{"compound": "Sb₂SnTe₃Se₂", "space_group": "P1, triclinic", "method": "r2SCAN+D3(BJ)", "hole conductivity effective mass (directional harmonic mean) [m_e]": 0.697, "energy of mixing ΔE_mix (reference states: Sb₂SnSe₅ and Sb₂SnTe₅, both in space group P1) [meV per atom]": -12.14}
{"compound": "V₂Mn₃Al", "space_group": "P4/mmm, tetragonal", "system": "Ti dopant on a Mn site (Ti_Mn) (next to 6 Mn and 8 V), site fraction 1/12", "method": "GGA-PBEsol", "substitutional energy [eV]": 0.69}
{"compound": "Sr₂Ag", "space_group": "C2/m, monoclinic", "method": "TM", "remark": "doubtful: it includes the strain energy of another functional's geometry", "formation enthalpy [eV atom⁻¹]": -0.10}
{"compound": "Hf₄ZrS₄Se₆", "space_group": "Cm, monoclinic", "method": "DFT-LDA", "hole conductivity effective mass (directional harmonic mean) [m_e]": 0.252}
{"compound": "NbRhNi2", "space_group": "Pmmn", "method": "r²SCAN", "mean atomic volume [A^3/atom]": 12.9}
{"compound": "Sc₂Hf₃N₄(101̄0) surface", "space_group": "P3̄m1, trigonal", "system": "11.0 Å thick layer", "method": "r²SCAN", "calculated E_gap [eV]": 0.00}
{"compound": "PbSn₅Te₆(010) surface", "space_group": "C2/m, monoclinic", "system": "13.4 Å thick layer", "method": "HSE", "electron affinity (EA) [eV]": 3.96}
{"compound": "CuAu-ordered CuInS₂", "system": "Zn dopant on an In site (ZnIn), Zn doping level: 25%", "method": "r²SCAN", "calculated widest band gap in the vicinity of the Fermi level [eV]": 0.700, "calculated E_gap (HOMO-LUMO) [eV]": 0.000, "experimental value": "undoped CuInS2 (chalcopyrite, I-42d): band gap = 1.53 eV (single crystal, 300 K, spectroscopic ellipsometry)"}
{"compound": "B₃PAsSb(010) surface", "space_group": "Cm, monoclinic", "system": "8.5 Å thick layer", "method": "HISS+SOC", "IP [eV]": 5.97}
{"compound": "WMoS₃Se", "space_group": "P3̄m1, trigonal", "system": "Br dopant on a S site (BrS) (site 2 of 3), site fraction 1/18", "method": "HSE06+D3(BJ)", "calculated widest band gap in the vicinity of the Fermi level [eV]": 0.485, "calculated E_gap (HOMO-LUMO) [eV]": 0.000}
{"compound": "ZrSnTe₄(110) surface", "space_group": "Imma, orthorhombic", "system": "11.2 Å thick layer", "method": "HSEsol", "remark": "doubtful: this k-mesh is coarse for a metal", "IP [eV]": 5.76}
{"compound": "ScFe2Al4", "space_group": "I4/mmm", "system": "Ge substituting for Al, 1 in 16", "method": "HSE", "electronic DOS in a window of about ±0.4 eV centered on the Fermi energy [states/eV per atom]": 0.380, "spin polarization ratio near the Fermi energy [%]": -17.96, "total magnetization of the cell [μ_B]": 19.53, "highest spin magnetic moment among all atomic sites [μ_B]": 2.874}